Sr7GeN6 (Pbcn): calculated and measured properties

### Volume
| source | value | notes |
|---|---|---|
| r2SCAN | 18.74 Å³/atom | calculated |
| lab | 18.76 Å³/atom | 293 K, diffraction |